LDA+SOC gives metacinnabar (mercuric sulfide) (remark: without LO-TO splitting) a top optical phonon of 182 cm⁻¹. Experimentally, HgS (F-43m) has a highest zone-centre phonon of 177 cm⁻¹ (film, optical spectra).
DD-RSH-CAM gives germanium(IV) sulfide in Pna2_1 a theoretical band gap of 4.05 eV. Experiment gives GeS2 (phase not stated) a band gap of 3.4 eV.
MEAM (force field) predicts that fcc iridium (-1.6% biaxial strain in the (111) plane) has a volume of 13.8 Å³ per atom. In experiments on unstrained Ir (Fm-3m), the volume is 14.15 Å³/atom (diffraction).
r2SCAN gives PtCuAl2 in I4/mmm a density of states within about 0.2 eV of the Fermi level of 0.206 states/eV per atom, a mean Fermi velocity of 11.81 10⁵ m/s, a Drude plasma energy (mean over directions) of 7.407 eV, a Drude plasma energy (in the basal plane) of 7.372 eV, a Drude plasma energy (along c) of 7.475 eV and a resistivity times mean free path, ρλ (mean over directions) of 10.71 10⁻¹⁶ Ω m².
HSE06 gives LiNaRbP in R3m a theoretical band gap of 0.61 eV.
r²SCAN+rVV10 predicts that Zn4Mg2Se3Te3 in P3m1 has a volume of 26.6 Å³ per atom.
optB88-vdW predicts that SrPdP in P63/mmc (remark: without LO-TO splitting) has a top optical phonon of 292 cm⁻¹.
rVV10 predicts that TaZrSeTe3 in P3m1 (+0.5% biaxial strain in the (0001) plane) has a volume of 28.5 Å³ per atom.
BEEF-vdW predicts that ZrHfBa2O6 in Fm-3m (-3% biaxial strain in the (001) plane) has a lowest optical phonon at the zone centre (negative if imaginary) of -104.2 cm⁻¹.
r²SCAN+D3(BJ) gives 1T-niobium ditelluride (+2.25% uniaxial strain along [11-20], other dimensions held) (remark: without LO-TO splitting) a top optical phonon of 259 cm⁻¹. Experimentally, unstrained NbTe2 (monoclinic distorted 1T, C2/m) has a highest zone-centre phonon of 254.1 cm⁻¹ (Raman spectroscopy).
r²SCAN+D3(BJ)-ATM predicts that zinc sulphide in P3m1 (-1% biaxial strain in the (10-10) plane) has a volume of 19.1 Å³ per atom. Measurements on unstrained ZnS (P63mc) find a volume of 19.81 Å³/atom (diffraction).
LDA (VWN) gives Ir3Co in P4/mmm a net moment of 0.00 μB per atom.
r2SCAN gives ZnPdLa2 in Amm2 a density of states within about 0.2 eV of the Fermi level of 0.979 states/eV per atom, a mean Fermi velocity of 2.643 10⁵ m/s, a Drude plasma energy (mean over directions) of 2.925 eV and a resistivity times mean free path, ρλ (mean over directions) of 19.76 10⁻¹⁶ Ω m².
r²SCAN+D3(BJ) predicts that PdS2Cl6 in P-1 (at 4 GPa) has a lowest optical phonon at the zone centre (negative if imaginary) of 66.19 cm⁻¹.
HSE06+D3(BJ) gives AgCuSe4O10 in P-1 a theoretical band gap of 1.77 eV.
PBEsol predicts that TaCoRh2 in P4/mmm has a theoretical band gap of 0.00 eV.